- MgV5O12 in P1, no. 1: r²SCAN+U gap slope with pressure -2.0 meV/GPa, calculated gap slope with log volume 0.14 eV, calculated least direct gap slope with log volume -0.35 eV, log moment slope with log volume 0.11, hydrostatic bulk modulus 69.1 GPa
- C16H20Cl2NiO10 in P-1, no. 2: r²SCAN+rVV10 gap slope with pressure 79.5 meV/GPa, calculated gap slope with log volume -1.06 eV, calculated least direct gap slope with log volume -0.95 eV, hydrostatic bulk modulus 13.4 GPa
- Ca2Cu3O5 in Immm, no. 71: DFT-r2SCAN gap slope with pressure 2.9 meV/GPa, calculated gap slope with log volume -0.38 eV, calculated least direct gap slope with log volume -0.32 eV, log moment slope with log volume 0.15, hydrostatic bulk modulus 133 GPa
- (C6H10N2)Cl2 in P-1, no. 2: r²SCAN+rVV10 gap slope with pressure -85.7 meV/GPa, calculated gap slope with log volume 1.61 eV, calculated least direct gap slope with log volume 0.75 eV, hydrostatic bulk modulus 18.8 GPa
- CoPd2F9 in C2, no. 5: r²SCAN+U gap slope with pressure -31.9 meV/GPa, calculated gap slope with log volume 1.02 eV, calculated least direct gap slope with log volume 1.02 eV, log moment slope with log volume -0.05, hydrostatic bulk modulus 32.0 GPa
- CaGeSeO6 in P312, no. 149: DFT-r2SCAN gap slope with pressure 44.2 meV/GPa, calculated gap slope with log volume -5.21 eV, calculated least direct gap slope with log volume -5.78 eV, hydrostatic bulk modulus 118 GPa
- α-quartz-type boron arsenate: DFT-r2SCAN gap slope with pressure 43.0 meV/GPa, calculated gap slope with log volume -3.68 eV, calculated least direct gap slope with log volume -4.23 eV, hydrostatic bulk modulus 85.5 GPa; vs experimental value: BAsO4 (I-4): bulk modulus 49 GPa (powder, high-pressure X-ray diffraction)
- La2GeO4(CO3) in P-1, no. 2: DFT-r2SCAN gap slope with pressure 55.6 meV/GPa, calculated gap slope with log volume -5.33 eV, calculated least direct gap slope with log volume -5.33 eV, hydrostatic bulk modulus 95.9 GPa
- Ba5Cr5O14 in C2/m, no. 12: r²SCAN+U gap slope with pressure 5.3 meV/GPa, calculated gap slope with log volume -0.58 eV, calculated least direct gap slope with log volume -0.47 eV, log moment slope with log volume 0.25, hydrostatic bulk modulus 109 GPa
- CuGaP2Cl4 in Ccce, no. 68: r²SCAN+rVV10 gap slope with pressure -52.6 meV/GPa, calculated gap slope with log volume 0.77 eV, calculated least direct gap slope with log volume 0.72 eV, hydrostatic bulk modulus 14.6 GPa
- tripotassium hexafluorocobaltate in C2/m, no. 12: r²SCAN+U gap slope with pressure 3.1 meV/GPa, calculated gap slope with log volume -0.13 eV, calculated least direct gap slope with log volume -0.10 eV, log moment slope with log volume 0.01, hydrostatic bulk modulus 40.9 GPa
- manganous bromide in R-3m, no. 166: r²SCAN+U+rVV10 gap slope with pressure -77.9 meV/GPa, calculated gap slope with log volume 1.55 eV, calculated least direct gap slope with log volume 1.30 eV, log moment slope with log volume 0.02, hydrostatic bulk modulus 19.9 GPa; vs experimental value: MnBr2 (P-3m1): bulk modulus 18.7 GPa